Calculated properties

[DFT (PBE)] ordered Ga₀.₈Al₀.₂P in I4̄m2 (remark: doubtful): CBM effective mass = 0.36 m_0
[r2SCAN meta-GGA] HfGe3O8 in P-42m, on the lattice of HfSn3O8: CBM effective mass = 0.17 m_0
[PBE+D3(BJ)] ordered W₀.₂₅Mo₀.₇₅S₂ in Imm2 (remark: doubtful): CBM effective mass = 0.58 m_0
[DFT (PBEsol)] PdPtGeSi in P4mm: mean Fermi velocity ⟨vF⟩ = 8.015 10⁵ m/s
[MACE-MPA-0 (machine-learned potential)] MgGeNSb in P3m1: VRH shear modulus G = 24.48 GPa, isotropic Young's modulus in the Voigt–Reuss–Hill (VRH) scheme = 63.00 GPa, stiffness matrix element C11 = 93.05 GPa, stiffness matrix element C12 = 39.49 GPa, stiffness matrix element C13 = 21.85 GPa, stiffness matrix element C33 = 92.07 GPa
[SCAN] CsAuC2N2 in R-3 (remark: doubtful: it includes the strain energy of another functional's geometry): formation energy per atom = -0.18 eV atom⁻¹
[GW (G0W0 from PBE)] GeZrO₄ in P4̄m2: calculated bandgap = 1.77 eV
[DFT (PBE)] Mn-Fe-Co-Ni compound Mn₂Fe₃CoNi₄ in P4mm: mean density of states in a window of roughly ±0.2 eV centred on EF = 1.129 states/eV per atom, spin polarisation near the Fermi level = 21.37 %, largest single-site spin moment (m_max) = 2.625 Bohr magnetons
[PBEsol+U] ordered Hf₀.₂₅Zr₀.₅Ti₀.₂₅O₂ in P2: volume per atom = 13.5 Å^3/atom
[DFT-LDA] AuGaO₂ (gold gallium oxide) in R3m: calculated bandgap = 0.00 eV
[PBE+D3(BJ)] ordered Sb₂S₀.₅SeTe₁.₅ in Cm, under biaxial strain of +2% in the (001) plane: a = 19.78 Å, length of lattice vector b = 4.205 Å, cell parameter along the c axis = 7.052 Å, ρ_calc = 6.067 g/cm³, nearest-neighbor distance averaged over all atoms = 2.902 Å, shortest Se–neighbor distance in the first coordination shell = 2.775 Å
[DFT-LDA] FeTeO4 in Cmmm (remark: not the ground state; doubtful: it includes the strain energy of another functional's geometry): formation energy per atom = -1.31 eV atom⁻¹
[rigid-ion Morse (force field)] BaCaTiO₄ (barium calcium titanium oxide) in I4mm (remark: without LO-TO splitting): ω_max(Γ) = 689 cm-1
[SevenNet-0 (machine-learned potential)] VTi₂CN₂ in P3̄m1: VRH shear modulus G = 100.8 GPa, isotropic Young's modulus in the Voigt–Reuss–Hill (VRH) scheme = 270.3 GPa, stiffness matrix element C11 = 416.7 GPa, stiffness matrix element C12 = 192.4 GPa, stiffness matrix element C13 = 232.7 GPa, stiffness matrix element C33 = 411.7 GPa
[MACE-MPA-0 (machine-learned potential)] AlYSi₂O₇ in C2: volume per atom = 11.3 Å^3/atom
[r2SCAN meta-GGA] wurtz-stannite SnCdLi₂S₄, under biaxial strain of +3.6% in the (001) plane: calculated bandgap = 2.14 eV [measured: unstrained SnCdLi2S4 (Pmn21): band gap 3.26 eV (powder, diffuse reflectance)]
[r2SCAN meta-GGA] CdPbZr₂S₆ (cadmium lead zirconium sulfide) in Pmm2: hole effective mass (harmonic mean over directions) = 0.828 m_0
[r2SCAN meta-GGA] Co₂FeAs₂O₉ in I4cm: largest single-site spin moment (m_max) = 3.360 Bohr magnetons
[DFT (PBE)] MgSiO₃ in R3c, (0001)-plane biaxial strain: +2.4%, cell clamped out of plane (remark: without LO-TO splitting): ω_max(Γ) = 761 cm-1 [measured: unstrained MgSiO3 (R-3): highest zone-centre phonon 802 cm⁻¹ (powder, 293 K, Raman spectroscopy)]
[DFT (PBEsol)] HfSiO4 in Cmmm, at 4.5 GPa (remark: without LO-TO splitting): ω_max(Γ) = 874 cm-1 [measured: HfSiO4 (I41/amd) at ambient pressure: highest zone-centre phonon 1022 cm⁻¹ (powder, Raman spectroscopy)]
[DFT (PBEsol)] VNbTi₂Si₄ (vanadium niobium titanium silicide) in Pmmm, under 2.5 GPa: mean density of states in a window of roughly ±0.2 eV centred on EF = 0.607 states/eV per atom
[DFT (PBEsol)] ordered Na₀.₅Li₀.₅Se in P6₃/mmc: calculated bandgap = 0.31 eV
[r2SCAN meta-GGA] TaSiC₂ in P6₃mc: mean density of states in a window of roughly ±0.2 eV centred on EF = 0.314 states/eV per atom
[DFT (PBEsol)] Si₄C₃Ge in Amm2, [001] axis strained uniaxially by +1%: mean density of states in a window of roughly ±0.2 eV centred on EF = 0.114 states/eV per atom, strain-induced change in total energy = 0.660 meV per atom, uniaxial stress σ (positive in tension) = 2.120 GPa
[PBE+D3(BJ)] ordered Mg₀.₇₅Cd₀.₂₅S₀.₇₅Se₀.₂₅ in Amm2 (remark: doubtful: it includes the strain energy of another functional's geometry): formation energy per atom = -1.23 eV atom⁻¹
[DFT (PBEsol)] PbF2 in P41212 (remark: doubtful): cell parameter along the c axis = 8.024 Å
[mBJ] LiBiO₃ (lithium bismuth oxide) in R3̄c, in the unit cell of LiNbO₃: CBM effective mass = 0.66 m_0
[PBE+U] VBaGe₂O₇ in Cmcm: largest single-site spin moment (m_max) = 1.070 Bohr magnetons
[GFN1-xTB (tight binding)] ordered W₀.₇₅Mo₀.₂₅S₂ in Imm2: hole effective mass (harmonic mean over directions) = 1.015 m_0
[PW91] TaNb2Ru3 in P4/mmm, -3.6% biaxial strain in the (100) plane: mean density of states in a window of roughly ±0.2 eV centred on EF = 1.176 states/eV per atom
[DFT (PBE)] Y3Cr6Co7C2 in P6/mmm: largest single-site spin moment (m_max) = 1.320 Bohr magnetons
[r2SCAN meta-GGA] W₂N (tungsten nitride) in P4₂/mnm: volume per atom = 12.5 Å^3/atom